compound  symmetry  functional  ΔE$_f$ [eV per atom]  measured
La$_2$Ir$_3$ZnSn$_4$  #115  r²SCAN  -0.62  -
Sr2Ga3Al  Fmmm  r²SCAN  -0.53  -
Fe5Al  P4/mmm  r²SCAN  -0.09  -
Y$_3$AgIn$_5$  #189  r²SCAN  -0.57  -
Ca$_6$NiAg$_2$  #14  r²SCAN  -0.14  -
Na$_5$Cu$_3$(PO$_4$)$_4$  #2  r²SCAN  -2.02  -
KCeAuSe$_3$  #63  r²SCAN+rVV10  -1.38  -
RbNpS3  Pm-3m  r²SCAN+rVV10  -1.50  -
Zr$_5$S$_2$  #15  r²SCAN  -1.01  -
Cs$_2$LiCaBr$_5$  #36  r²SCAN+rVV10  -2.07  -
MgHf  Pmmn  r²SCAN  0.03  -
ZrPd$_6$Cu$_5$  #65  r²SCAN  -0.33  -
KAmSe$_2$  #166  r²SCAN+rVV10  -1.78  -
La$_2$MgCo$_9$  #160  r²SCAN  0.06  -
VPt$_2$  #63  r²SCAN  -0.57  VPt2 (Immm): formation enthalpy = -111.6 kJ/mol (direct synthesis calorimetry at 1473 K)
Y$_3$Mg$_3$Ir$_2$Zn  #189  r²SCAN  -0.56  -